## Ti2TlC MAX phase
the RPA on formation and cohesion (on r²SCAN's orbitals) results
E_coh (RPA): 5.26 eV per atom

## Ba3Si4P6 [P21/m]
the RPA on formation and cohesion (on r²SCAN's orbitals) results
E_coh (RPA): 4.13 eV per atom
ΔEf^RPA: -0.80 eV per atom

## Ba2CaP2 [P21/c]
the RPA on formation and cohesion (on r²SCAN's orbitals) results
E_coh (RPA): 3.61 eV per atom
ΔEf^RPA: -1.24 eV per atom

## Mg6SiO8 [Fm-3m]
the RPA on formation and cohesion (on r²SCAN's orbitals) results
E_coh (RPA): 5.22 eV per atom
ΔEf^RPA: -3.06 eV per atom

## RaBiO2I [Cmcm]
the RPA on formation and cohesion (on r²SCAN's orbitals) results
E_coh (RPA): 3.98 eV per atom
ΔEf^RPA: -1.981 eV per atom

## SrCa2N2 [P-3m1]
the RPA on formation and cohesion (on r²SCAN's orbitals) results
E_coh (RPA): 3.56 eV per atom
ΔEf^RPA: -0.72 eV per atom

## MgZrO3 [R-3]
the RPA on formation and cohesion (on r²SCAN's orbitals) results
E_coh (RPA): 6.30 eV per atom

## SrSeO3 [P21/m]
the RPA on formation and cohesion (on r²SCAN's orbitals) results
E_coh (RPA): 4.37 eV per atom
ΔEf^RPA: -2.12 eV per atom
experiment: SrSeO3 (phase not stated): formation enthalpy -250.4 kcal/mol (298 K)

## BeSeO4 [I-4]
the RPA on formation and cohesion (on r²SCAN's orbitals) results
E_coh (RPA): 4.07 eV per atom
ΔEf^RPA: -1.50 eV per atom
experiment: BeSeO4 (phase not stated): formation enthalpy -892.4 kJ/mol (298 K)

## Ba2MgH6 [P-3m1]
the RPA on formation and cohesion (on r²SCAN's orbitals) results
E_coh (RPA): 2.66 eV per atom
ΔEf^RPA: -0.56 eV per atom

## CaSb4Te7 [P-3m1]
the RPA on formation and cohesion (on r²SCAN's orbitals) results
E_coh (RPA): 2.71 eV per atom
ΔEf^RPA: -0.37 eV per atom

## TeSe [P1]
the RPA on formation and cohesion (on r²SCAN's orbitals) results
E_coh (RPA): 2.30 eV per atom
ΔEf^RPA: -0.01 eV per atom

## Pd5HgSe [P4/mmm]
the RPA on formation and cohesion (on r²SCAN's orbitals) results
E_coh (RPA): 3.20 eV per atom
ΔEf^RPA: -0.25 eV per atom

## Li3Sc(BO3)2 [P21/c]
the RPA on formation and cohesion (on r²SCAN's orbitals) results
E_coh (RPA): 5.68 eV per atom
ΔEf^RPA: -2.835 eV per atom

## Zr3Si2 [P4/mbm]
the RPA on formation and cohesion (on r²SCAN's orbitals) results
E_coh (RPA): 6.24 eV per atom

## CaZn2Ge2 [I4/mmm]
the RPA on formation and cohesion (on r²SCAN's orbitals) results
E_coh (RPA): 2.61 eV per atom
ΔEf^RPA: -0.307 eV per atom

## WC-type NbN [P-6m2]
the RPA on formation and cohesion (on r²SCAN's orbitals) results
E_coh (RPA): 7.10 eV per atom
ΔEf^RPA: -1.234 eV per atom
experiment: NbN (phase not stated): cohesive energy 347 kcal/mol, formation enthalpy -59 kcal/mol (298 K)

## FeB-type HfSi [Pnma]
the RPA on formation and cohesion (on r²SCAN's orbitals) results
E_coh (RPA): 6.15 eV per atom
ΔEf^RPA: -0.74 eV per atom
experiment: formation enthalpy -34 kcal/mol, or -0.737 eV/atom (298 K, listed as formation energy)

## YGa2 [P6/mmm]
the RPA on formation and cohesion (on r²SCAN's orbitals) results
E_coh (RPA): 3.98 eV per atom
ΔEf^RPA: -0.743 eV per atom
experiment: formation enthalpy -204 kJ/mol (give or take 0.024, by direct synthesis calorimetry)

## MoAlB MAB phase [Cmcm]
the RPA on formation and cohesion (on r²SCAN's orbitals) results
E_coh (RPA): 5.51 eV per atom
ΔEf^RPA: -0.45 eV per atom
experiment: formation enthalpy -132 kJ/mol, or -0.456 eV/atom (layered orthorhombic MoAlB, ceramic, 298 K, thermal analysis and calorimetry with literature data for MoB and Al)

## Y3HfN4 [Cmmm]
the RPA on formation and cohesion (on r²SCAN's orbitals) results
E_coh (RPA): 6.69 eV per atom
ΔEf^RPA: -1.90 eV per atom

## BaTl3 [P63/mmc]
the RPA on formation and cohesion (on r²SCAN's orbitals) results
E_coh (RPA): 2.44 eV per atom
ΔEf^RPA: -0.325 eV per atom

## Ba3Ga4 [Immm]
the RPA on formation and cohesion (on r²SCAN's orbitals) results
E_coh (RPA): 2.78 eV per atom
ΔEf^RPA: -0.455 eV per atom

## sinoite (Si2ON2)
the RPA on formation and cohesion (on r²SCAN's orbitals) results
E_coh (RPA): 5.96 eV per atom
ΔEf^RPA: -1.77 eV per atom
experiment: formation enthalpy -925 kJ/mol (sinoite, 298.15 K)

## Pd6Te [R-3m]
the RPA on formation and cohesion (on r²SCAN's orbitals) results
E_coh (RPA): 3.54 eV per atom
ΔEf^RPA: -0.16 eV per atom

## Ba2Te3 [P-1]
the RPA on formation and cohesion (on r²SCAN's orbitals) results
E_coh (RPA): 3.66 eV per atom
ΔEf^RPA: -1.61 eV per atom

## YPd4Au3 [Pmma]
the RPA on formation and cohesion (on r²SCAN's orbitals) results
E_coh (RPA): 4.06 eV per atom
ΔEf^RPA: -0.51 eV per atom

## Ni3Si [Pm-3m]
the RPA on formation and cohesion (on r²SCAN's orbitals) results
E_coh (RPA): 4.69 eV per atom
ΔEf^RPA: -0.38 eV per atom
experiment: formation enthalpy -35.5 kcal/mol (β', cubic)

## chalcopyrite CuInS2 [I-42d]
the RPA on formation and cohesion (on r²SCAN's orbitals) results
E_coh (RPA): 3.43 eV per atom
ΔEf^RPA: -0.63 eV per atom
experiment: formation enthalpy -221.7 kJ/mol

## LiScO2 [R-3m]
the RPA on formation and cohesion (on r²SCAN's orbitals) results
E_coh (RPA): 5.80 eV per atom
ΔEf^RPA: -3.233 eV per atom

## PdTe5 [P2/m]
the RPA on formation and cohesion (on r²SCAN's orbitals) results
E_coh (RPA): 2.56 eV per atom
ΔEf^RPA: -0.12 eV per atom

## ZrAs2 [Pnma]
the RPA on formation and cohesion (on r²SCAN's orbitals) results
E_coh (RPA): 4.79 eV per atom